Calculated properties

crystal & symmetry & case & theory & remark & highest zone-center phonon [cm⁻¹] & expt. \\
\hline
cubic Laves phase MgCu2 & - & - & RPBE & without LO-TO splitting & 289 & - \\
MgH2TeO5 & C2/c & - & r²SCAN & without LO-TO splitting & 3336 & - \\
LiZnSn2 & P-3m1 & - & GGA-PBEsol & without LO-TO splitting & 363 & - \\
Pb3Se2Te & P-3m1 & +1.5% biaxial strain in the (0001) plane & MACE-MPA-0 (machine-learned potential) & without LO-TO splitting & 162 & - \\
Ta6AlSiC4 & P-6m2 & - & MACE-MPA-0 (machine-learned potential) & without LO-TO splitting & 579 & - \\
Al3PAs2 & P3m1 & - & PET-MAD-S 1.6 (machine-learned potential) & without LO-TO splitting & 430 & - \\
wurtzite boron monophosphide & - & -1% biaxial strain in the (0001) plane & PET-OMat-S (machine-learned potential) & without LO-TO splitting & 817 & unstrained BP (zinc blende, F-43m): highest zone-centre phonon 794 cm⁻¹ (300 K, Raman scattering) \\
hexagonal-diamond germanium & - & +1.2% biaxial strain in the (0001) plane & SevenNet-l3i5 (machine-learned potential) & without LO-TO splitting & 217 & unstrained Ge (4-layer polytype, P63/mmc): highest zone-centre phonon 299 cm⁻¹ (powder, Raman) \\
BaCl2 & Pnma & -1.5% biaxial strain in the (100) plane & GGA-PBEsol & without LO-TO splitting & 212 & - \\
Ca2Ag2CTe & P-6m2 & - & PET-OMat-S (machine-learned potential) & without LO-TO splitting & 226 & - \\
MnFe2Pt2Ni7 & Pmmm & - & PET-OMat-S (machine-learned potential) & without LO-TO splitting & 264 & - \\
La2NiTiO6 & P4/mmm & - & PET-OMat-S (machine-learned potential) & without LO-TO splitting & 703 & - \\
ceria (ceric oxide) & - & - & GGA-PBE & without LO-TO splitting & 419 & highest zone-centre phonon 465 cm⁻¹ (fluorite) \\
InGa3Se2S2 & P3m1 & - & PET-OMAD-S+D3(BJ) (machine-learned potential) & without LO-TO splitting & 328 & - \\
ZrO2 & P42/nmc & -1.5% uniaxial strain along [001] & rigid-ion Morse (force field) & doubtful: this method may have relaxed the cell to another structure than the given one; without LO-TO splitting & 757 & unstrained ZrO2 (tetragonal, P42/nmc): highest zone-centre phonon 648 cm⁻¹ (powder, Raman spectroscopy) \\
indium(II) sulfide & P63/mmc & on the lattice of InSe & PBE+D3(BJ) & without LO-TO splitting & 262 & unstrained InS (Pnnm): highest zone-centre phonon 317.6 cm⁻¹ (single crystal, 300 K, Raman scattering) \\
Zr2Ag & I4/mmm & - & EAM (force field) & doubtful: it relaxed to a cell whose proportions differ from the given one's by over 8%; without LO-TO splitting & 179 & - \\
NaLiNb2O6 & R3 & - & GGA-PBE & without LO-TO splitting & 873 & - \\
Ba2ZrTiO6 & P4mm & -3% biaxial strain in the (110) plane, other dimensions held & PET-OMAD-S (machine-learned potential) & without LO-TO splitting & 811 & - \\
Li6O2ClBr & P4/mmm & +1.2% uniaxial strain along [001] & PBEsol+D3(BJ) & without LO-TO splitting & 605 & - \\
B4N3P & Pmm2 & - & PET-MAD-S 1.6 (machine-learned potential) & without LO-TO splitting & 1081 & - \\
MgZnAl4O8 & F-43m & - & SevenNet-0+D3(BJ) (machine-learned potential) & without LO-TO splitting & 748 & - \\
In3AsSb2 & Imm2 & +1.5% uniaxial strain along [100], other dimensions held & GGA-PBEsol & without LO-TO splitting & 201 & - \\
YLiOTe & P3m1 & - & MACE-MPA-0 (machine-learned potential) & without LO-TO splitting & 440 & - \\
NbTa2O6 & P-3m1 & +2.4% biaxial strain in the (0001) plane, other dimensions held & CHGNet 0.3.0 (machine-learned potential) & without LO-TO splitting & 525 & - \\
InB3Sb4 & Pm & - & PET-MAD-S 1.6 (machine-learned potential) & without LO-TO splitting & 574 & - \\
WNi2Al & Fm-3m & - & PW91 & without LO-TO splitting & 293 & - \\
Cu2AuGa & Fm-3m & - & PET-OMat-S (machine-learned potential) & without LO-TO splitting & 169 & - \\
SiZrN2 & P4/mmm & - & rev-vdW-DF2 & without LO-TO splitting & 509 & - \\
LiAg2Sb & Fm-3m & - & MACE-MPA-0 (machine-learned potential) & without LO-TO splitting & 239 & - \\
NaAuTe & P4/nmm & - & PBE+SOC & without LO-TO splitting & 144 & - \\
Fe2PtNi & R3m & - & EAM (force field) & without LO-TO splitting & 278 & - \\